{"formula": "ordered Sn0.5Ge0.5O2", "sg": "P2/c, monoclinic", "case": "-3.6% biaxial strain parallel to (100)", "xc": "DFT-PBEsol", "computed energy band gap [eV]": 1.89}
{"formula": "ordered PbS0.5Se0.5", "case": "nanosheet", "xc": "HSE06@PBE", "remark": "doubtful", "ionization potential (IP) [eV]": 4.73}
{"formula": "ordered W0.5Mo0.5", "sg": "Cmmm, orthorhombic", "xc": "PW91", "cell volume per atom [Å^3/atom]": 16.0}
{"formula": "MoTe2", "case": "sheet", "xc": "AM05", "ionization potential (IP) [eV]": 4.86}
{"formula": "Fe4Ni3Pt", "sg": "C2/m, monoclinic", "case": "+2% biaxial strain in (001), no Poisson relaxation", "xc": "PET-OMat-S (machine-learned potential)", "energy difference ΔE with respect to the unstrained lattice [meV/atom]": 12.13, "average of the two in-plane principal stresses (tension taken as positive) [GPa]": 7.650}
{"formula": "Bi2GaO6Sc", "sg": "R3, rhombohedral", "case": "under uniaxial strain of -1.5% in the [0001] direction, other dimensions fixed", "xc": "DFT-PBEsol", "mean nearest-neighbor separation [Å]": 2.060, "minimum distance from Bi to its nearest neighbors [Å]": 2.319, "maximum distance from Bi to its first-shell neighbors [Å]": 2.466}
{"formula": "Ga2PAs", "sg": "P3m1", "xc": "DFT-PBE", "cell volume per atom [Å^3/atom]": 22.2}
{"formula": "NNbO", "sg": "I41md, tetragonal", "case": "uniaxial [110] strain of +2%", "xc": "DFT-PBE", "cell volume per atom [Å^3/atom]": 13.4, "experiment": "unstrained NNbO (P21/c): volume 10.65 Å³/atom (diffraction)"}
{"formula": "Hf4ZrC5", "sg": "R-3m", "xc": "PET-OMAD-S (machine-learned potential)", "formation energy from the elements [eV atom⁻¹]": -0.99}
{"formula": "AlBi2O6Sc", "sg": "C2/m, monoclinic", "xc": "SCAN", "remark": "doubtful: it includes the strain energy of another functional's geometry", "formation energy from the elements [eV atom⁻¹]": -2.28}
{"formula": "TiTaC2", "sg": "P4/mmm", "xc": "WC", "DOS near EF (about ±0.2 eV) [states/eV per atom]": 0.294, "mean Fermi velocity ⟨vF⟩ [10⁵ m/s]": 6.825}
{"formula": "CaAl2", "sg": "P6/mmm", "case": "started as P-3m1", "xc": "DFT-PBEsol", "remark": "doubtful", "mean Fermi velocity ⟨vF⟩ [10⁵ m/s]": 7.550}